| Compound | Symmetry | System | Functional | Remark | Result | experimental value |
|---|---|---|---|---|---|---|
| Sb2GaN2As | P3m1 | - | r²SCAN | doubtful | hole mass (harmonic mean over directions) 0.430 m_e | - |
| In3Ga2P3Sb2 | R3m | +3% uniaxial strain along [1-100], other dimensions held | GGA-PBEsol | - | energy relative to the unstrained cell 6.850 meV/atom; uniaxial stress, positive in tension 2.665 GPa | - |
| NiCr2 | Fd-3m | on the lattice of Cr2Ir | AM05 | - | density of states within about 0.2 eV of the Fermi level 1.061 states/eV per atom; largest spin moment on one atom 0.000 μB | - |
| TaIrTiAl | F-43m | - | MACE-MPA-0 (machine-learned potential) | not the ground state; without LO-TO splitting | top optical phonon 287 cm⁻¹ | - |
| Ni2Cr | P63/mmc | on the lattice of CrRh2 | HSE | doubtful | lowest optical phonon at the zone centre (negative if imaginary) 60.31 cm⁻¹ | - |
| HgCd4SeTe4 | I-4 | +1.2% uniaxial strain along [110] | PET-MAD-S 1.6 (machine-learned potential) | - | energy relative to the unstrained cell 0.500 meV/atom; uniaxial stress, positive in tension 0.372 GPa | - |
| ScCuSi | P-62m | - | HSE | - | computed band gap 0.00 eV | - |
| Hf3Te5Se | R3 | - | rev-vdW-DF2 | doubtful: it includes the strain energy of another functional's geometry | energy of formation -0.89 eV per atom | - |
| InB2AlN4 | I-4 | - | MACE-MPA-0+D3(BJ) (machine-learned potential) | - | bulk modulus 216 GPa | - |
| PtTi3B4 | Pmmm | on the lattice of V3PtB4 | GGA-PBEsol | - | density of states within about 0.2 eV of the Fermi level 0.376 states/eV per atom | - |
| Heusler ScCu2In | Fm-3m | -2% biaxial strain in the (001) plane | CHGNet 0.3.0 (machine-learned potential) | - | volume 16.3 Å³ per atom | unstrained ScCu2In (Fm-3m): volume 16.09 Å³/atom (diffraction) |
| A15 AuV3 | Pm-3n | - | MACE-MPA-0 (machine-learned potential) | without LO-TO splitting | top optical phonon 206 cm⁻¹ | - |
| Zr2S2SeTe | P3m1 | - | LDA (VWN) | - | computed band gap 0.00 eV | - |
| ZnMg2O3 | Pmmm | - | HSE | - | computed smallest direct gap 4.507 eV | - |
| fcc gold | - | -0.75% uniaxial strain along [111] | r²SCAN | doubtful: the k-mesh, or the interpolation on it, may be too coarse | mean transverse strain 0.397 % | - |
| InGaAlP3 | C2221 | - | r²SCAN | - | energy of formation -0.54 eV per atom | - |